First-principles data

Within DFT-PBEsol, HfZrTiN3 (I4mm) (remark: without LO-TO splitting) is found to have a highest zone-center phonon of 628 cm⁻¹.

Within DFT-PBE, C (Fd-3m) (+1.6% uniaxial strain along [001], other dimensions held) (remark: without LO-TO splitting) is found to have a highest zone-center phonon of 1284 cm⁻¹. In experiments on unstrained C (diamond, Fd-3m), the highest zone-centre phonon is 1332 cm⁻¹ (single crystal, T2g, Raman).

tetragonal InLiO₂ (+1% biaxial strain in the (001) plane) was studied in DFT-PBEsol (remark: without LO-TO splitting), where its highest zone-center phonon equals 516 cm⁻¹.

cubic SnMg₂ (at 0.5 GPa) was studied in PET-OMAD-S (machine-learned potential) (remark: without LO-TO splitting), where its highest zone-center phonon equals 213 cm⁻¹. In the lab, SnMg2 (antifluorite, Fm-3m) at ambient pressure shows a highest zone-centre phonon of 221 cm⁻¹ (ceramic, 300 K, Raman spectroscopy).

Sb2AlP3 (I-4m2) was studied in DFT (LDA) (remark: without LO-TO splitting), where its highest zone-center phonon equals 433 cm⁻¹.

Within PET-MAD-S 1.6 (machine-learned potential), Al₂PtTi (P3m1) (remark: without LO-TO splitting) is found to have a highest zone-center phonon of 359 cm⁻¹.

Within DFT-r2SCAN, fluorite-type LaH₂ (+0.5% biaxial strain in the (001) plane) (remark: without LO-TO splitting) is found to have a highest zone-center phonon of 958 cm⁻¹.

Co₆NbTi (P6̄m2) was studied in DFT-r2SCAN (remark: without LO-TO splitting), where its highest zone-center phonon equals 310 cm⁻¹.

Within DFT-r2SCAN, B2 AgMg (Pm3̄m) (+1.5% biaxial strain in the (001) plane) (remark: doubtful: the k-mesh, or the interpolation on it, may be too coarse; without LO-TO splitting) is found to have a highest zone-center phonon of 202 cm⁻¹.

white tin (Sn) was studied in MACE-MPA-0 (machine-learned potential) (remark: without LO-TO splitting), where its highest zone-center phonon equals 109 cm⁻¹. As measured, it has a highest zone-centre phonon of 125.1 cm⁻¹ (beta-Sn, body-centred tetragonal, 300 K, Raman scattering).

Within PET-OMat-S (machine-learned potential), ZnGeN₂ (R3̄m) (remark: without LO-TO splitting) is found to have a highest zone-center phonon of 594 cm⁻¹. In the lab, ZnGeN2 (Pna21) shows a highest zone-centre phonon of 785.9 cm⁻¹ (single crystal, polarized micro-Raman).

rhombohedral Sb (+2% biaxial strain in the (0001) plane, other dimensions held) was studied in DFT-PBEsol (remark: without LO-TO splitting), where its highest zone-center phonon equals 136 cm⁻¹. When unstrained Sb (rhombohedral beta-phase (grey arsenic type), R-3m) is measured, the highest zone-centre phonon is 149.2 cm⁻¹ (Raman spectroscopy).

Within DFT-PBE, SnSi₅ (I4̄m2) (remark: without LO-TO splitting) is found to have a highest zone-center phonon of 466 cm⁻¹.

Within DFT-PBEsol, antifluorite Li₂O (-1% biaxial strain in the (001) plane) (remark: without LO-TO splitting) is found to have a highest zone-center phonon of 553 cm⁻¹. In the lab, unstrained Li2O (antifluorite, Fm-3m) shows a highest zone-centre phonon of 520 cm⁻¹ (powder, Raman spectroscopy).

TaSbS₂ (P6̄m2) was studied in PET-OMat-S (machine-learned potential) (remark: without LO-TO splitting), where its highest zone-center phonon equals 387 cm⁻¹.

AgYSb₂ (P4/nmm) was studied in DFT-PBEsol (remark: without LO-TO splitting), where its highest zone-center phonon equals 169 cm⁻¹.

rock-salt NaBr (Fm-3m) was studied in DFT-PBEsol (remark: without LO-TO splitting), where its highest zone-center phonon equals 136 cm⁻¹. Measurements on NaBr (Fm-3m) find a highest zone-centre phonon of 135 cm⁻¹ (film, far-infrared transmission).

Within MACE-MPA-0 (machine-learned potential), Co₂RhMo (P4/mmm) (remark: without LO-TO splitting) is found to have a highest zone-center phonon of 218 cm⁻¹.

Within EAM (force field), B2 AlCo (at 6 GPa) (remark: without LO-TO splitting) is found to have a highest zone-center phonon of 404 cm⁻¹.

Within DFT-PBE, Al₃PAs₂ (I4̄m2) (remark: without LO-TO splitting) is found to have a highest zone-center phonon of 422 cm⁻¹.

Within DFT-PBEsol, LiF (at 12 GPa) (remark: without LO-TO splitting) is found to have a highest zone-center phonon of 415 cm⁻¹. In the lab, LiF (Fm-3m) at ambient pressure shows a highest zone-centre phonon of 305.2 cm⁻¹.

RuMoSi (F4̄3m) was studied in DFT (LDA) (remark: without LO-TO splitting), where its highest zone-center phonon equals 319 cm⁻¹.

AlYN₂ (P3m1) was studied in DFT (LDA) (remark: without LO-TO splitting), where its highest zone-center phonon equals 722 cm⁻¹.

fluorite CdF₂ was studied in DFT-PBEsol (remark: without LO-TO splitting), where its highest zone-center phonon equals 304 cm⁻¹. Experiment gives it a highest zone-centre phonon of 315 cm⁻¹ (300 K, Raman scattering).